With HSE03, we obtain for cubic TiMo (No. 227) a volume of 16 Å³/atom.
With SevenNet-l3i5 (machine-learned potential), we obtain for trigonal Cu<sub>3</sub>Rh<sub>2</sub>Pt (No. 156) a volume of 14 Å³/atom.
Calculations on HfZrCoNi (Amm2) (-2% biaxial strain in the (001) plane) with HSE06 yield a volume of 16 Å³/atom.
Calculations on monoclinic La<sub>2</sub>GaSbTe<sub>6</sub> (No. 8) with vdW-DF3-opt2 (remark: doubtful: this method may have relaxed the cell to another structure than the given one) yield a volume of 36 Å³/atom.
With LDA, we obtain for hexagonal zirconium nitride (ZrN) (No. 189) a volume of 13 Å³/atom. When ZrN (Fm-3m) is measured, the volume is 11.99 Å³/atom (diffraction).
Calculations on monoclinic MgPb<sub>2</sub>SnSe<sub>2</sub>S<sub>2</sub> (No. 10) with LC-ωPBE yield a volume of 25 Å³/atom.
Calculations on Zr3PdPt2Zn3In3 (Imm2) (at 20 GPa) with r2SCAN+SOC yield a volume of 16 Å³/atom.
With vdW-DF3-opt2, we obtain for tetragonal Ag<sub>2</sub>CuSiS<sub>4</sub> (No. 82) a volume of 20 Å³/atom.
With vdW-DF-cx, we obtain for HfZrO4 (P-4m2) a volume of 11 Å³/atom.
Calculations on trigonal Al<sub>2</sub>SeS (No. 156) with MACE-MPA-0+D3(BJ) (machine-learned potential) yield a volume of 23 Å³/atom.
With PET-MAD-S 1.6 (machine-learned potential), we obtain for Hg3Zn2S5 (Imm2) a volume of 23 Å³/atom.
Calculations on hexagonal Rh<sub>3</sub>Ni (No. 187) with PBEsol (remark: not the ground state; doubtful) yield a volume of 13 Å³/atom.
Calculations on orthorhombic BaCaSnSb<sub>2</sub> (No. 36) with r2SCAN yield a volume of 36 Å³/atom.
Calculations on InGa2AlO6 (R-3) (+0.75% biaxial strain in the (0001) plane) with PBEsol yield a volume of 11 Å³/atom.
Calculations on WSSe (R3m) (+1.5% biaxial strain in the (0001) plane) with HSE06+D3(BJ) yield a volume of 18 Å³/atom.
With LDA, we obtain for monoclinic CdSn<sub>2</sub>ZnO<sub>4</sub> (No. 6) a volume of 15 Å³/atom.
Calculations on rhombohedral GaAlSb<sub>2</sub> (No. 160) with PBEsol yield a volume of 29 Å³/atom.
Calculations on CsBa2TaO5 (Immm) with r2SCAN yield a volume of 18 Å³/atom.
Calculations on tetragonal Ru<sub>2</sub>NiGa (No. 123) with r2SCAN yield a volume of 13 Å³/atom.
Calculations on trigonal CdZn<sub>3</sub>S<sub>3</sub>Te (No. 156) (P = 0.5 GPa) with PBEsol yield a volume of 22 Å³/atom.
Calculations on orthorhombic Ag<sub>3</sub>Sb (No. 59) (biaxially strained by +1.5% in the (010) plane) with r2SCAN yield a volume of 20 Å³/atom. As measured, unstrained Ag3Sb (Pmmn) has a volume of 19.03 Å³/atom (diffraction).
Calculations on LaLuSe3 (Pnma) with PET-OMat-S+D3(BJ) (machine-learned potential) yield a volume of 27 Å³/atom.
With PBEsol, we obtain for Mg2HgZnSe4 (P3m1) a volume of 26 Å³/atom.
Calculations on CuZn2WAs4 (I-42m) with HISS yield a volume of 22 Å³/atom.